First-principles data

PbTaSe2 (P-6m2) by Meep, on r2SCAN => polarization extinction ratio (PER) of the wire grid at 248 nm 33.6 dB, wire grid polarizer transmission (248 nm) 46 %
Li$_{2}$NiO$_{2}$ (P$\bar{3}$m1) by r2SCAN+U => cell volume per atom 8.3 Å^3/atom [experiment: Li2NiO2 (Immm): volume = 9.39 Å³/atom (diffraction)]
CaPdAlSi2 (I-4m2), (102) surface by r²SCAN => surface energy σ 1.16 J/m^2
MnCo$_{5}$Ga$_{6}$ (Immm) by r²SCAN => magnetization M 0.00 μB/atom
BaPr$_{2}$NiO$_{5}$ (Immm) by Meep, on r2SCAN+U with the gap of HSE06 => wire-grid polarization extinction ratio (PER) at 193 nm 13.8 dB, WGP transmittance T at λ = 193 nm 40 %
KTbSe$_{4}$ (P4/nbm) by HSE06 (remark: 4f levels left out) => calculated E$_{g}$ (direct) 2.20 eV
SnNb2O6 (C2/c) by r2SCAN+rVV10 => formation energy from the elements -2.64 eV per atom
AgCuZnGeTe$_{4}$ (I$\bar{4}$) by an optimally tuned hybrid with spin-orbit coupling => calculated energy band gap 0.84 eV
GeTe (Cmcm) by Boltzmann equation in r2SCAN+D4 => ratio of coherence conductivity κ$_{c}$ to total lattice thermal conductivity κ$_{L}$ at room temperature (BTE with the r2SCAN functional) 1.01 %, average relative linewidth ⟨Γ/ω⟩ at room temperature from the r2SCAN phonon Boltzmann equation 1.60 %
Ta$_{2}$Te (P4/nmm) by r2SCAN+rVV10 => shear modulus μ 29 GPa, modulus of elasticity 77 GPa
Mn$_{2}$SiO$_{4}$ (R$\bar{3}$) by r²SCAN => formation energy from the elements -2.42 eV per atom [experiment: Mn2SiO4 (tephroite, Pnma): formation enthalpy = -413.3 kcal/mol (298 K)]
In$_{2}$BiP (I$\bar{4}$2d) by r2SCAN+rVV10 => phonon mean free path at which the normalized cumulative κ$_{L}$ reaches 0.5 (BTE with r2SCAN, T = 300 K) 130.9 nm, 4-phonon to total scattering rate ratio for heat-carrying modes (phonon BTE, r2SCAN, 300 K) 23.2 %
NiTaO$_{4}$ (P2/c), (11$\bar{1}$) surface by r²SCAN => surface energy σ 1.30 J/m^2
defect chalcopyrite CdAl$_{2}$Se$_{4}$ by HSE06 => calculated energy band gap 3.13 eV [experiment: band gap = 3.08 eV (13 K, optical energy gap)]
Mg4In2N (I41/amd) by r²SCAN => bulk modulus 66 GPa
Ca$_{2}$Bi$_{2}$O$_{5}$ (P$\bar{1}$) by HSE06 => calculated E$_{g}$ (direct) 3.75 eV
Sc2SbTe (R-3m) by Meep, on r2SCAN => polarization extinction ratio (PER) of the wire grid at 365 nm 24.6 dB, wire grid polarizer transmission (365 nm) 66 %
Bi$_{4}$MgTe$_{7}$ (P$\bar{3}$m1), (10$\bar{1}$2) surface by r2SCAN+rVV10 => surface energy σ 0.47 J/m^2
CaMgF$_{4}$ (C2/c) by r²SCAN (remark: without LO-TO splitting) => maximum zone-center phonon frequency (no LO-TO splitting) 499 cm⁻¹
LiNbO2 (P63/mmc) by r2SCANh => electronic dielectric constant 8.07, min ω$_{opt}$(Γ) 72 cm⁻¹, highest Γ-point phonon frequency including LO–TO splitting 748 cm⁻¹
RbPd$_{3}$O$_{6}$ (C2/m) by r²SCAN => maximum magnetic moment on an individual atom 0.53 μB, magnetization 0.00 T, magnetic energy difference ΔE = E$_{other}$ − E$_{FM}$ (lowest-energy other order) -2 meV per magnetic atom
Sm$_{2}$InGe$_{2}$ (P4/mbm) by r2SCAN+rVV10, from the optical spectrum => Drude plasma energy ħω_p 3.46 eV
NbSe$_{5}$ (Cmcm) by r2SCAN+D4 => magnetization M 0.00 μB/atom
Mo$_{5}$B$_{3}$ (I4/mcm) by isotropic Eliashberg theory in r2SCAN => superconducting transition temperature from isotropic Eliashberg theory 6.9 K
CuCd$_{2}$AlSe$_{4}$ (I$\bar{4}$) by r²SCAN => magnetization M 0.00 μB/atom
Y$_{2}$FeCrO$_{6}$ (P2$_{1}$/c) by r2SCAN+U with the gap of HSE06, with independent particles => thin-film extinction coefficient (k) at λ = 248 nm 0.40, real part of the film's complex refractive index at 248 nm 2.45
Al$_{4}$SiC$_{4}$ (Pnma), (011) surface by r²SCAN => surface energy σ 1.90 J/m^2
PbZr$_{2}$O$_{2}$ (I4/mmm) by the bands' velocities (r2SCAN, with PBEsol's spin-orbit correction) => plasma frequency (r2SCAN, with any SOC correction) 3.85 eV
Sc3IrO6 (R-3) by r²SCAN => mass per unit volume 5.99 g cm⁻³, decomposition energy ΔE$_{d}$ (compound minus competing phases) 74 meV/atom, cohesive energy of the solid 6.66 eV per atom
chalcopyrite BeGeAs$_{2}$ by G0W0 with spin-orbit coupling => calculated energy band gap 1.43 eV
Ta$_{3}$WTe$_{2}$S$_{6}$ (Imm2) by rev-vdW-DF2 => magnetization M 0.00 μB/atom
Sr$_{2}$Ag$_{5}$Ga$_{5}$ (Pmmm) by isotropic Eliashberg theory in r2SCAN => superconducting transition temperature from isotropic Eliashberg theory 2.2 K